Calculated properties

Compound; Space group; System; Theory; Remark; Result; measured
calcium metagermanate perovskite; Pnma; Te_Ca center, substituted fraction x = 1/8; r2SCAN meta-GGA; -; "lattice constant a 5.323 Å; b 7.483 Å; lattice parameter c 5.305 Å; mean distance between the dopant and its 8 nearest neighbours 2.618 Å; relative change in mean atomic volume 2.000 %"; -
tungsten; -; Cd_W center, substituted fraction x = 1/32; r2SCAN meta-GGA; -; "lattice constant a 3.175 Å; mean distance between the dopant and its 8 nearest neighbours 2.808 Å; relative change in mean atomic volume 0.401 %"; -
Cu6ZnGa; P-6m2; -; r2SCAN meta-GGA; -; "lattice constant a 5.139 Å; lattice parameter c 4.197 Å"; -
Na-Mg-Sn compound Na6MgSn2; C2/m; -; r2SCAN meta-GGA; -; "lattice constant a 10.46 Å; b 5.491 Å; lattice parameter c 9.373 Å; ρ 2.482 g/cc; mean distance to the closest neighbouring atom 3.059 Å; cell angle beta (conventional cell) 96.44 degrees"; -
hafnium trisulfide; P21/m; Si_S center (site 3 of 3), substituted fraction x = 1/24; r²SCAN+D3(BJ); -; "lattice constant a 5.111 Å; b 3.592 Å; lattice parameter c 8.988 Å; mean distance between the dopant and its 4 nearest neighbours 2.776 Å; relative change in mean atomic volume 0.539 %"; -
Al1 Ga5 P1 Sb5; P1; Sn_Sb center (site 5 of 5), substituted fraction x = 1/10; r2SCAN meta-GGA; -; "lattice constant a 4.248 Å; b 7.391 Å; lattice parameter c 11.31 Å; mean distance between the dopant and its 4 nearest neighbours 2.604 Å; relative change in mean atomic volume -0.126 %"; -
gallium aluminum antimonide Ga5Al3Sb8; Cmm2; Se_Sb center (next to 3 Al and 1 Ga), substituted fraction x = 1/16; r2SCAN meta-GGA; -; "lattice constant a 8.693 Å; b 8.729 Å; lattice parameter c 12.21 Å; mean distance between the dopant and its 4 nearest neighbours 2.612 Å; relative change in mean atomic volume -0.426 %"; -
yttrium indium tin carbide Y4InSnC2; P-6m2; -; r2SCAN meta-GGA; -; "lattice constant a 3.625 Å; lattice parameter c 16.01 Å; ρ 5.588 g/cc; mean distance to the closest neighbouring atom 2.710 Å; separation of the closest pair of atoms 2.479 Å"; -
2H-gallium(III) phosphide; -; Al_Ga center, substituted fraction x = 1/24; r2SCAN meta-GGA; -; "lattice constant a 3.843 Å; lattice parameter c 6.338 Å; mean distance between the dopant and its 4 nearest neighbours 2.364 Å; relative change in mean atomic volume 0.076 %"; -
cadmium vanadium oxide CdVO3; Pnma; -; HSE06 hybrid DFT; -; "lattice constant a 14.33 Å; b 3.566 Å; lattice parameter c 5.285 Å; ρ 5.197 g/cc; mean distance to the closest neighbouring atom 1.868 Å; separation of the closest pair of atoms 1.651 Å"; a = 14.301, b = 3.598, c = 5.204 Å (diffraction, on the paper's own axes)
Hg2CuTi-type Mn2CoGa; -; Re_Mn center (next to 4 Co and 4 Mn), substituted fraction x = 1/16; GGA-PBEsol; doubtful; "lattice constant a 5.679 Å; mean distance between the dopant and its 8 nearest neighbours 2.476 Å; relative change in mean atomic volume 0.839 %"; -
potassium lead phosphide KPbP; P63mc; C_P center, doped with 25% carbon; r2SCAN meta-GGA; -; "lattice constant a 4.077 Å; lattice parameter c 12.37 Å; mean distance between the dopant and its 3 nearest neighbours 2.489 Å; relative change in mean atomic volume -5.506 %"; -
La2BiS; R-3m; Sr substituting for La, 1 in 14; r2SCAN meta-GGA; -; "lattice constant a 4.454 Å; lattice parameter c 21.75 Å; mean distance between the dopant and its 6 nearest neighbours 3.179 Å; relative change in mean atomic volume 0.598 %"; -
wolframite InTaO4; P2/c; -; GGA-PBEsol; -; "lattice constant a 4.831 Å; b 5.796 Å; lattice parameter c 5.159 Å; ρ 8.272 g/cc; mean distance to the closest neighbouring atom 1.966 Å; cell angle beta (conventional cell) 91.28 degrees"; a = 4.829, b = 5.779, c = 5.159 Å (powder XRD, on the paper's own axes)
Sc-Rh-Ag compound Sc3Rh2Ag; P4/mmm; -; r2SCAN meta-GGA; -; "lattice constant a 3.207 Å; lattice parameter c 10.31 Å"; -
potassium lithium tantalum oxide KLi3Ta4O12; Im-3; N_O center, substituted fraction x = 1/24; GGA-PBEsol; -; "lattice constant a 7.624 Å; mean distance between the dopant and its 3 nearest neighbours 2.072 Å; relative change in mean atomic volume 0.603 %"; -